Simulation summary

At the PBEsol level, LaCuBi2 (P4/nmm) (compare: mixture) shows a volume in PBEsol of 25.68 Å³ per atom and a formation energy in PBEsol of -0.581 eV per atom. According to r2SCAN+rVV10, ZnCoSe2 (I-42d) has a magnetic moment of 0.00 μB/atom. According to r²SCAN, SiClF3 (R3m) has a formation energy of -2.88 eV/atom. According to PBEsol, CuZnGa4S8 (P1) (remark: the magnetic order is undecided) has a magnetic moment of 0.04 μB/atom. According to PBE, Li2MnF4 (Cmmm) has a volume of 11.7 Å³/atom. At the r2SCAN+U level, Li2MnO3 (P31m) shows a volume of 8.9 Å³/atom. Experiment gives Li2MnO3 (C2/m) a volume of 8.24 Å³/atom (diffraction). At the HSE06 level, Cs2NaTiF6 (Fm-3m) shows a calculated band gap of 3.31 eV. At the r²SCAN level, RbK2Mg2F7 (I4/mmm) shows a volume of 14.2 Å³/atom. At the r²SCAN level, Ti4VOs2Cu (P4/mmm) shows a density of 9.67 g/cm³, a cohesive energy of 5.90 eV/atom and a states at Fermi level of 0.63 per eV per atom. According to r²SCAN, Mn6FeIr3 (I41md) has a formation energy of -0.35 eV/atom. According to r²SCAN, CsBaBi (P-62m) has a volume of 50.0 Å³/atom. According to r²SCAN, Rh8Zn (I4/mmm) has a largest atomic moment of 0.57 μB, a magnetisation of 0.37 T, a size of the spin polarisation at Fermi level of 3 % and a lead of parallel spins over the best other order of 8 meV per magnetic atom. At the r2SCAN+rVV10 level, VN4Br2 (I4/mmm) shows a volume of 18.4 Å³/atom. According to r²SCAN, CaBe3O4 (P-62c) has a density of 2.80 g/cm³, an energy above competing phases of 78 meV/atom and a cohesive energy of 6.07 eV/atom. At the r²SCAN level, SrMg2Rh3 (P6/mmm) shows a density of 6.56 g/cm³, an energy above competing phases of 117 meV/atom, a cohesive energy of 3.86 eV/atom and a states at Fermi level of 0.67 per eV per atom. According to r2SCAN+rVV10, CsPaSe3 (Cmcm) has a magnetic moment of 0.00 μB/atom.